Simulation summary

1. InY2AlN4 (P3m1), (11-20) surface, 5.4 Å film: DFT-PBEsol ionization potential 3.9 eV
2. tetragonal Co2NiSi6 (I4/mmm), (100) surface plane, 5.6 Å film: DFT-PBE (remark: doubtful: it includes the strain energy of another functional's geometry) surface energy 1.6 J m-2
3. SnGe7 (Amm2), neutral Ge vacancy (site 5 of 5), 32-atom cell: DFT-PBE near-Fermi-level density of states (DOS, window half-width ≈ 0.4 eV) 0.208 states/eV per atom
4. AlBiO3 (R-3), (11-20) surface, 7.6 Å film: PBE+D3(BJ) calculated Eg (direct) 2.551 eV
5. antifluorite sodium selenide, (110) surface plane, 4.8 Å film: HSE06@PBE ionization potential 5.0 eV
6. BiSb3Se2Te4, two-dimensional crystal: SCAN calculated maximum gap around the Fermi energy 0.766 eV, calculated gap between the highest occupied and lowest unoccupied levels 0.766 eV
7. monoclinic Y2Sc2InN5 (C2/m), neutral V_{N} (next to 1 In, 3 Sc and 2 Y), 30-atom cell, from the pure elements: DFT (LDA) (remark: doubtful: it includes the strain energy of another functional's geometry) E_form 3.8 eV
8. TiPdGe (P-62m): DFT-PBE near-Fermi-level density of states (DOS, window half-width ≈ 0.2 eV) 0.493 states/eV per atom
9. CrVS4 (P-6m2): PBE+D3(BJ) near-Fermi-level density of states (DOS, window half-width ≈ 0.4 eV) 0.358 states/eV per atom, spin polarization P close to the Fermi level -9.86 %, largest local magnetic moment (spin contribution) 0.497 μB
10. trigonal ordered Si0.5Ge0.25Sn0.25 (P3m1): DFT-PBEsol mean atomic volume 24 Å^3/atom
11. tetragonal KAg2AsO4 (I-42m), (100) surface plane, 5.9 Å film: r²SCAN+D4 ionization potential 5.6 eV
12. CaF2-type cobalt disilicide, Pd_{Co}, 1 in 8: DFT-PBE (remark: doubtful: it includes the strain energy of another functional's geometry) substitutional energy 0.7 eV
13. cubic Ir3In (Pm-3m), Zn_{In}, 1 in 8: LAK near-Fermi-level density of states (DOS, window half-width ≈ 0.4 eV) 0.894 states/eV per atom
14. trigonal ordered W0.5Mo0.5S2 (P-3m1): HSE06@PBE calculated maximum gap around the Fermi energy 1.312 eV, calculated gap between the highest occupied and lowest unoccupied levels 1.312 eV [measured: W0.5Mo0.5S2 (alloy, P63/mmc): band gap = 1.4 eV (photoluminescence at ambient conditions)]
15. orthorhombic ordered Zr0.5Ti0.5Si (Pmc2_1), Nb_{Zr} (site 2 of 2), 25% Nb: DFT-PBEsol near-Fermi-level density of states (DOS, window half-width ≈ 0.4 eV) 0.390 states/eV per atom
16. PbFe2S3 (Cmcm): DFT-r2SCAN (remark: doubtful: it includes the strain energy of another functional's geometry) formation enthalpy -0.3 eV/atom
17. orthorhombic ordered Al0.75In0.25P0.5Sb0.5 (Fmm2): PET-MAD-S 1.6 (machine-learned potential) B0 61 GPa
18. tetragonal IrCuAl4 (I422), neutral V_{Ir}, 24-atom cell: PBE+SOC near-Fermi-level density of states (DOS, window half-width ≈ 0.4 eV) 0.401 states/eV per atom
19. SnCdSeTe (R3m), neutral Sn-on-Se antisite, 28-atom cell: r²SCAN+SOC near-Fermi-level density of states (DOS, window half-width ≈ 0.4 eV) 0.199 states/eV per atom
20. trigonal ordered Ge0.375Si0.625 (P3m1), neutral Ge_{Si} (site 3 of 5), 32-atom cell: DFT (LDA) calculated maximum gap around the Fermi energy 0.253 eV, calculated gap between the highest occupied and lowest unoccupied levels 0.253 eV
21. ferroelectric lithium tantalate (R3c), (11-20) surface plane, 7.7 Å film: DFT-PBEsol nearest-neighbor distance averaged over all atoms 1.903 Å, z_max − z_min of the slab's atomic positions 7.618 Å, minimum atomic pair distance r_min 1.793 Å
22. 4H-germanium (P6_3/mmc), (0001) surface plane, 20.0 Å film, hydrogen-capped: DFT-PBE calculated energy band gap 0.0 eV
23. monoclinic CdZnSb3I (Cc): PET-MAD-S 1.6+D3(BJ) (machine-learned potential) wavenumber of the lowest-lying optical phonon at the Brillouin zone centre (negative if imaginary) 31.42 cm^-1
24. rock-salt zirconium nitride, (110) surface plane, 8.1 Å film: optB88-vdW near-Fermi-level density of states (DOS, window half-width ≈ 0.2 eV) 0.553 states/eV per atom
25. orthorhombic ordered Ga0.25Al0.75N (Pmc2_1), neutral V_{N} (site 1 of 4), 32-atom cell, from the pure elements: PET-OMat-S (machine-learned potential) E_form 4.2 eV
26. monoclinic ordered Al0.625Ga0.375P0.875Sb0.125 (Cm): SevenNet-0 (machine-learned potential) aggregate compressional wave velocity VP 6.010 km s⁻¹, vt (polycrystal) 3.090 km s⁻¹, elastic-constant Debye temperature TD 369.2 K
27. rhombohedral GeSi3C3Sn (R3m), (11-20) surface plane, 5.0 Å film: DFT-PBEsol nearest-neighbor distance averaged over all atoms 1.926 Å, z_max − z_min of the slab's atomic positions 4.856 Å, minimum atomic pair distance r_min 1.656 Å
28. monoclinic Al4BAs5 (Cm), Zn_{Al} (site 3 of 4), 1 in 12: DFT-r2SCAN unit-cell parameter a 6.736 Å, unit-cell edge length b 3.891 Å, c lattice constant 16.23 Å, ⟨dNN⟩ (dopant site, 4-fold coordination) 2.419 Å, relative variation of the volume per atom -0.325 %
29. hexagonal MoSSe (P6_3mc), two-dimensional crystal, 2 layers: LDA (VWN) orientationally averaged effective hole mass (harmonic average) 1.126 mₑ
30. Mg3Zn4S3Se4 (Imm2): DFT-PBEsol calculated maximum gap around the Fermi energy 1.813 eV, calculated gap between the highest occupied and lowest unoccupied levels 1.813 eV
31. tetragonal ordered W0.5Mo0.5O3 (P4mm), neutral V_{W}, 32-atom cell, from the pure elements: DFT-r2SCAN (remark: doubtful: it includes the strain energy of another functional's geometry) E_form 18.4 eV
32. monoclinic ordered Ge0.75Si0.25 (C2/m), (110) surface plane, 3.8 Å film, hydrogen-capped: SevenNet-l3i5 (machine-learned potential) excess energy per unit surface area vs. the bulk and free H2 molecules 0.412 J m-2